Computed values

[DFT-HSE06] rhombohedral Ca3SnO (R-3m): theoretical Eg = 1.0 eV
[HSE06+D3] Li2Be2Se3 (R-3m): theoretical Eg = 1.1 eV
[DFT-HSE06] LiBeN (P21/c): theoretical Eg = 4.0 eV
[DFT-HSE06] rhombohedral MgNb2O6 (R3): theoretical Eg = 4.9 eV; vs experiment: MgNb2O6 (Pbcn): optical gap 4.2 eV (single crystal, 15 K, optical absorption edge)
[DFT-HSE06] cubic Cs2AcIO6 (Fm-3m): theoretical Eg = 4.4 eV
[DFT-r2SCAN] orthorhombic NaTaB2O6 (Pna2_1): theoretical Eg = 4.6 eV
[DD-r²SCANH with spin-orbit coupling] rhombohedral Cs3SbSe4 (R3c): theoretical Eg = 3.5 eV
[DFT-HSE06] tetragonal RbIn4Br5 (P4/mmm): theoretical Eg = 1.9 eV
[DFT-HSE06] orthorhombic KDyTi2O6 (Pmc2_1) (remark: 4f levels left out): theoretical Eg = 4.2 eV
[DFT-HSE06] rhombohedral Cs2Te4O9 (R3m): theoretical Eg = 2.0 eV
[r²SCAN+rVV10] tetragonal HI (P-42_1c): theoretical Eg = 4.1 eV
[HSE06+D3] rhombohedral ScI3 (R-3): theoretical Eg = 2.9 eV
[DD-r²SCANH with spin-orbit coupling] monoclinic KCu3Se2 (C2/m): theoretical Eg = 1.1 eV
[DFT-HSE06] tetragonal CuBe2GaS4 (I-4): theoretical Eg = 3.4 eV
[r²SCAN+rVV10] tetragonal CsCdSb (P4/nmm): theoretical Eg = 0.0 eV
[r²SCAN+D4] monoclinic Zn2(CN2)Cl2 (C2/m): theoretical Eg = 3.6 eV